DFT results

r2SCAN gives KAlTi<sub>2</sub>O<sub>6</sub> (P4/mmm) an atomic volume of 11.2 Å³/atom.
PBE gives NbWMo2 (Pm) (-3% biaxial strain in the (001) plane) an atomic volume of 15.9 Å³/atom.
Measurements on LiAs (P21/c) find a volume of 18.01 Å³/atom (diffraction). PW91 predicts that lithium monoarsenide (LiAs) (P4/mmm) has an atomic volume of 16.4 Å³/atom.
PET-OMAD-S (machine-learned potential) gives iodine pentoxide (I<sub>2</sub>O<sub>5</sub>) (P2<sub>1</sub>/c) an atomic volume of 14.6 Å³/atom.
PBEsol predicts that La<sub>2</sub>MnN<sub>2</sub>Cl<sub>2</sub> (I4/mmm) has an atomic volume of 17.3 Å³/atom.
r2SCAN gives Tl3AsSe2S (Cm) (+1.6% uniaxial strain along [001]) an atomic volume of 29.6 Å³/atom.
PET-OMat-S (machine-learned potential) gives rubidium lead bromide (RbPbBr<sub>3</sub>) (Pm-3m) (at 2 GPa) an atomic volume of 39.2 Å³/atom.
In experiments on RbBr (Fm-3m), the volume is 40.65 Å³/atom (diffraction). PBE predicts that rock-salt RbBr (Fm-3m) has an atomic volume of 43.2 Å³/atom.
PBE gives InGaZnO4 (R3m) (+2.4% biaxial strain in the (0001) plane) an atomic volume of 12.5 Å³/atom.
GFN1-xTB (tight binding) predicts that RuNi<sub>3</sub>Si<sub>4</sub> (Pm) has an atomic volume of 14.2 Å³/atom.
PBE+D3(BJ) gives W<sub>3</sub>VS<sub>8</sub> (P-6m2) an atomic volume of 17.2 Å³/atom.
PBE gives Mg<sub>10</sub>TlGa (C2) an atomic volume of 22.5 Å³/atom.